DFT results

| crystal | space group | system | method | remark | result | observed |
|---|---|---|---|---|---|---|
| Ba1 Bi4 Cu2 | Cmmm | - | r²SCAN+D3(BJ) | - | a 4.617 Å; unit-cell edge length b 18.23 Å; cell parameter along the c axis 4.649 Å; ρ 9.340 g/cm^3; nearest-neighbor distance averaged over all atoms 2.851 Å; shortest Cu nearest-neighbour distance 2.543 Å | - |
| C₁₄H₁₂Br₄ | P-1 | under 0.5 GPa | rVV10 | - | hole effective mass m_h* harmonically averaged over directions 1.375 m0 | - |
| Ge2 O6 Pb1 Sr1 | Fm-3m | uniaxially strained by -0.75% along [111] | vdW-DF3-opt2 | - | cell volume per atom 11.3 Å^3/atom | - |
| zincblende BeS | - | - | DFT (PBEsol) | - | cell volume per atom 14.1 Å^3/atom | - |
| CO₂ phase I | - | under 4 GPa | HSE06+D3 | doubtful | hole effective mass m_h* harmonically averaged over directions 3.313 m0 | - |
| Bi1 Na2 S2 Sc1 Se2 | P2/m | - | PET-MAD-S 1.6 (machine-learned potential) | - | softest optical mode frequency at q = 0 (negative if unstable) 53.35 1/cm | - |
| Au3 Ti1 | Pm-3m | - | mBEEF | - | cell volume per atom 17.1 Å^3/atom | - |
| trigonal BaSi₂ | P-3m1 | uniaxially strained by -2% along [1-100] | r2SCAN meta-GGA | - | density of states N(E) averaged over approximately E_F ± 0.2 eV 0.277 states/eV per atom; mean carrier speed at the Fermi energy 5.784 10⁵ m/s; total energy per atom referenced to zero strain 2.900 meV atom⁻¹; uniaxial stress (+ tensile, − compressive) -1.892 GPa | - |
| KScBi2O6 | R3 | - | HSE06 hybrid DFT | - | cell volume per atom 15.0 Å^3/atom | - |
| Co2 Ni3 Pd2 | Imm2 | - | EAM (force field) | without LO-TO splitting | maximum zone-center phonon frequency (no LO-TO splitting) 273 1/cm | - |
| C4H8N2OS | P21/c | at 4 GPa | sX-LDA | - | computed bandgap 3.52 eV | - |
| SiCl4 | I-43m | - | DFT-LDA | - | strong-absorption onset (α = 10 μm⁻¹) 6.532 eV; optical reflectivity at a wavelength of 589 nm 5.781 %; refractive index n (λ = 589 nm) 1.633; extinction coefficient κ (λ = 589 nm) 0.000; refractive index n (λ = 193 nm) 2.188; extinction coefficient κ (λ = 193 nm) 0.128 | - |
| NaBaVF6 | P312 | - | rSCAN | - | largest on-site spin moment 1.821 Bohr magnetons | - |
| InGaPSb | R3m | +3% uniaxial strain along [11-20] | r2SCAN meta-GGA | - | a 4.243 Å; cell parameter along the c axis 42.01 Å; ρ 5.033 g/cm^3; nearest-neighbor distance averaged over all atoms 2.555 Å; shortest Sb nearest-neighbour distance 2.654 Å; distance from antimony to the furthest atom in its first coordination sphere 2.792 Å | - |
| Al1 Ca4 Ga1 Ir2 Rh2 | C2 | - | HSE06 hybrid DFT | doubtful: it includes the strain energy of another functional's geometry | ΔE_f -0.66 eV per atom | - |
| Cd2 Pb2 S3 Te1 | P4mm | - | HLE17 | - | hole effective mass m_h* harmonically averaged over directions 0.187 m0 | - |
| tetragonal perovskite SrRuO₃ | I4/mcm | under 1.5 GPa | r2SCAN meta-GGA | - | density of states N(E) averaged over approximately E_F ± 0.2 eV 0.244 states/eV per atom; spin polarization near the Fermi level -87.67 %; largest on-site spin moment 1.426 Bohr magnetons | SrRuO3 (perovskite, Pnma) at ambient pressure: ordered moment = 1.4 μB (for Ru, neutron diffraction) |
| Fe1 Ga1 Rh2 | P4/mmm | - | WC | - | net magnetization 1.04 μB per atom | - |
| Mg3 Si2 Zn4 | P-62m | - | r²SCAN+SOC | - | density of states N(E) averaged over approximately E_F ± 0.2 eV 0.344 states/eV per atom | - |
| Ba2 Nb1 O6 Y1 | Fm-3m | +2.4% (001) biaxial strain, out-of-plane dimension fixed | r2SCAN meta-GGA | without LO-TO splitting | maximum zone-center phonon frequency (no LO-TO splitting) 763 1/cm | unstrained Ba2 Nb1 O6 Y1 (Fm-3m): highest zone-centre phonon = 806 cm⁻¹ (powder, Raman) |
| In8 Se3 | R-3m | - | rev-vdW-DF2 | - | cell volume per atom 27.1 Å^3/atom | - |
| InAl5NAs5 | Pmm2 | - | SevenNet-l3i5+D3(BJ) (machine-learned potential) | - | compression modulus 78 GPa | - |
| GaAl5As4Sb2 | P3m1 | - | r2SCAN meta-GGA | doubtful: the gap is so narrow that the bands may be inverted | hole effective mass m_h* harmonically averaged over directions 0.259 m0 | - |
| Ba1 Cu1 O1 S1 | Pmmm | uniaxially strained by +0.75% along [001] | vdW-DF3-opt2 | - | cell volume per atom 20.0 Å^3/atom | - |